First-principles data

Calculations on TiN (titanium nitride) with r2SCAN yield an atomic volume of 9.5 A^3/atom. Measurements on it find a volume of 9.49 Å³/atom (diffraction).
With PBEsol, we obtain for In₃GaAsSb₃ (Cm) an atomic volume of 31.4 A^3/atom.
Calculations on LaYAu2Bi4 (P4mm) with PBE yield an atomic volume of 27.5 A^3/atom.
Calculations on intermetallic Fe₅Co₃Pt₂ (P4/mmm) (under biaxial strain of -1% in the (001) plane) with MACE-MPA-0 (machine-learned potential) yield an atomic volume of 12.6 A^3/atom.